| crystal | symmetry | case | functional | result | measured |
|---|---|---|---|---|---|
| Ba3 O6 Sc2 | I4/mmm | - | r2SCAN | magnetization M 0.00 μB/atom | - |
| LiSH (lithium bisulfide) | Cc | - | G0W0 from r2SCAN | smallest direct bandgap in single-shot GW (G₀W₀) with spin–orbit effects 6.30 eV; lowest direct bandgap relative to the fundamental bandgap (one-shot GW with spin-orbit interaction) 0.00 eV | - |
| B1 Na1 O6 Si2 | P43 | - | PBEsol | static dielectric constant ε0 6.3 | - |
| Al3 Cs1 O5 | C2/c | - | DD-r2SCANH with spin-orbit coupling | DD-r²SCANH Eg(min. direct) − Eg(fundamental) 0.00 eV | - |
| Br3 Cl2 Cs2 H1 | R-3m | - | r2SCAN | crystal density 3.61 g/cm^3; energy relative to competing phases 54 meV per atom; cohesive energy 2.51 eV atom⁻¹ | - |
| Al2 Ca1 Pt1 | Cmcm | - | r2SCAN | volume 20.0 Å³ per atom | - |
| Sb2 Sr1 Zn2 | P-3m1 | - | HSE06 | volume 27.5 Å³ per atom | volume = 27.06 Å³/atom (diffraction) |
| Ge2 Nb2 Ti1 | P4/mbm | - | a learned potential, at 300 K with vibrations, on a structure that the potential relaxed and DFT didn't | volume at 300 K from a machine-learned potential including vibrational effects 16.36 Å³ per atom | - |
| Ga1 Ge1 P1 | Pmn21 | - | r2SCAN | magnetization M 0.00 μB/atom | - |
| Ba1 Cl4 Pb1 | Pmc21 | - | a learned potential, harmonic, on a structure that the potential relaxed and DFT didn't | minimum optical mode frequency at Γ from a machine-learning force field (MLFF, imaginary modes negative) 23 1/cm; highest Γ-point phonon frequency without LO-TO splitting (machine-learning potential) 224 1/cm; lowest cell-doubling zone-boundary phonon frequency (MLIP, imaginary modes shown as negative) 11 1/cm; imaginary soft-mode frequency from an ML potential (most negative value, 0 if none) 0 1/cm; highest phonon wavenumber calculated with a machine-learning force field 245 1/cm; mean phonon frequency ⟨ω⟩ (MLIP) 122 1/cm | - |
| KLi2LaF6 | P4/mmm | - | r2SCAN | volume 11.7 Å³ per atom | - |
| HBO2 (metaboric acid) | P21 | - | PBEsol | crystal density 2.66 g/cm^3 | HBO2 (phase not stated): density = 2.486 g/cm³ |
| In1 Ni1 Zr1 | P-62m | - | r2SCAN+rVV10 | magnetization M 0.00 μB/atom | - |
| Yb2NiAg2Zn4 | Cm | - | r2SCAN | crystal density 9.48 g/cm^3; energy relative to competing phases 26 meV per atom; cohesive energy 2.56 eV atom⁻¹; DOS(EF) 0.77 per eV per atom | - |
| Be2 H1 Zr1 | P-6m2 | compare: mixture | BEEF-vdW | formation energy calculated with the BEEF-vdW functional -0.251 eV atom⁻¹; formation energy uncertainty from the BEEF-vdW ensemble 0.035 eV atom⁻¹; spread of ΔE = E − E(competing-phase mixture) 21 meV per atom; fraction of the ensemble in which it is lower in energy than the mixture of competing phases 0.0 % | - |
| B1 Be1 Fe1 La1 | Pc | - | r2SCAN+rVV10 | crystal density 5.93 g/cm^3; energy relative to competing phases 256 meV per atom; cohesive energy 4.86 eV atom⁻¹; DOS(EF) 0.60 per eV per atom | - |